{"compound": "(001)-oriented tetragonal Ti2Ag surface", "space_group": "I4/mmm", "system": "12.1 Å thin film", "method": "DFT-PBE", "E_surf [J m⁻²]": 2.77}
{"compound": "zincite (zinc oxide)", "method": "HSE06@PBE", "calculated largest spacing between adjacent energy levels near the Fermi level [eV]": 2.475, "calculated electronic gap between occupied and empty levels [eV]": 2.475, "expt.": "band gap = 3.4 eV (0 K)"}
{"compound": "(100)-oriented monoclinic LiAg3Cl4 surface", "space_group": "C2/m", "system": "6.4 Å thin film", "method": "MS2", "valence band maximum below the vacuum level [eV]": 5.99}
{"compound": "orthorhombic LiO4Cl", "space_group": "Cmcm", "method": "DFT-PBE", "average electron effective mass [m0]": 0.84}
{"compound": "trigonal ordered Ge0.875Sn0.125", "space_group": "P3m1", "system": "arsenic at the germanium position (AsGe) (site 6 of 7), substituted fraction x = 1/28", "method": "DFT (LDA)", "substitution energy [eV]": 0.35}
{"compound": "zirconium diboride (ZrB2)", "system": "film with its surfaces parallel to the (11-20) planes, roughly 8 Å in thickness, outermost Zr sites occupied by Hf", "method": "DFT-PBEsol", "work function φ [eV]": 4.33}
{"compound": "Sb4SeS3I4", "space_group": "Pm", "method": "PBE+D3", "ΔEf [eV atom⁻¹]": -0.48}
{"compound": "AlGaPAs", "space_group": "Pmc21", "system": "(010) surface, 13.6 Å film", "method": "HSE06@PBE", "calculated lowest direct bandgap [eV]": 1.937}
{"compound": "ferroelectric LiNbO3", "space_group": "R3c", "method": "MACE-MPA-0+D3(BJ) (machine-learned potential)", "Hill-averaged shear modulus GH [GPa]": 51.74, "E_VRH [GPa]": 133.0, "C11 [GPa]": 185.7, "C12 [GPa]": 62.42, "C13 [GPa]": 59.14, "C33 [GPa]": 195.5, "expt.": "shear modulus = 68 GPa, Young's modulus = 170 GPa, C11 = 202 GPa (single crystal, 298 K), C12 = 54.7 GPa (trigonal ferroelectric, point group 3m, single crystal, 298 K, impedance spectroscopy resonance), C13 = 75.2 GPa (single crystal, constant electric field), C33 = 242 GPa (single crystal, 298 K)"}
{"compound": "hexagonal LiRuN", "space_group": "P6_3mc", "system": "+1.6% biaxial strain in the (0001) plane, indexed on the ordered cell", "method": "PBE0@PBE", "remark": "doubtful: the step to a band edge, which was taken from another method's bands, may not hold here", "calculated largest spacing between adjacent energy levels near the Fermi level [eV]": 1.443, "calculated electronic gap between occupied and empty levels [eV]": 1.443}
{"compound": "trigonal NiAg3Al6", "space_group": "P-3m1", "method": "DFT-PBE", "ΔEf [eV atom⁻¹]": -0.11}
{"compound": "trigonal aluminum antimonide (AlSb)", "space_group": "P3m1", "system": "neutral vacant aluminum site (VAl), Al-rich chemical potentials, 36 atoms per supercell, biaxial ε∥ = +1% in (0001)", "method": "SCAN", "remark": "doubtful: it includes the strain energy of another functional's geometry", "E_form [eV]": 3.12}
{"compound": "K2CaC2O6", "space_group": "C2/m", "method": "HSE06@PBE", "calculated largest spacing between adjacent energy levels near the Fermi level [eV]": 6.540, "calculated electronic gap between occupied and empty levels [eV]": 6.540}
{"compound": "Al3PAs2", "space_group": "I-4m2", "system": "(100) surface, 9.9 Å film", "method": "DFT (r2SCAN)", "calculated Eg [eV]": 1.11}
{"compound": "orthorhombic titanium monoselenide (TiSe)", "space_group": "Pnma", "system": "(001) surface, 9.3 Å thin film", "method": "DFT (r2SCAN)", "work function φ [eV]": 3.96}
{"compound": "rhombohedral GeSb2Se4", "space_group": "R3m", "system": "neutral selenium on the antimony site (SeSb) (site 1 of 2), 28-atom supercell, referenced to the pure elements", "method": "rev-vdW-DF2", "E_form [eV]": 1.34}
{"compound": "TiNbSi2", "space_group": "Cmmm", "system": "(010) surface, 6.7 Å film", "method": "WC", "remark": "doubtful: it includes the strain energy of another functional's geometry", "E_surf [J m⁻²]": 1.56}
{"compound": "β-brass (CuZn)", "space_group": "Pm-3m", "system": "(110) surface, 10.3 Å thin film", "method": "DFT-PBE", "remark": "doubtful: it includes the strain energy of another functional's geometry", "E_surf [J m⁻²]": 1.47}
{"compound": "orthorhombic ordered In0.5Al0.5As0.75Sb0.25", "space_group": "Pmm2", "method": "DFT-PBEsol", "highest Γ-point phonon frequency of the simulation cell [cm⁻¹]": 335.6}
{"compound": "(100)-oriented orthorhombic Si2CN4 surface", "space_group": "Aea2", "system": "11.0 Å thin film", "method": "DFT-PBEsol", "E_surf [J m⁻²]": 1.30}
{"compound": "(010)-oriented orthorhombic Ga3P2As surface", "space_group": "Imm2", "system": "17.5 Å thin film", "method": "DFT (r2SCAN)", "remark": "doubtful: it includes the strain energy of another functional's geometry", "E_surf [J m⁻²]": 0.91}
{"compound": "AsP", "space_group": "R3m", "method": "PBE+D3(BJ)", "Hill-averaged shear modulus GH [GPa]": 48.97, "E_VRH [GPa]": 115.8, "enthalpy of mixing ΔH_mix with respect to pure R-3m arsenic and R-3m phosphorus [meV atom⁻¹]": 55.07}
{"compound": "3R-MoTe2", "space_group": "R3m", "method": "PET-MAD-S 1.6 (machine-learned potential)", "remark": "doubtful: it includes the strain energy of another functional's geometry", "ΔEf [eV atom⁻¹]": -0.31, "expt.": "MoTe2 (P21/m): formation enthalpy = -84 kJ/mol (powder, 298.15 K, quoted from O'Hare and Hope)"}
{"compound": "Sn4Ge3", "space_group": "C2/m", "system": "(001) surface, 6.1 Å film", "method": "optB88-vdW", "average DOS within approximately ±0.2 eV of the Fermi level [states/eV per atom]": 0.369}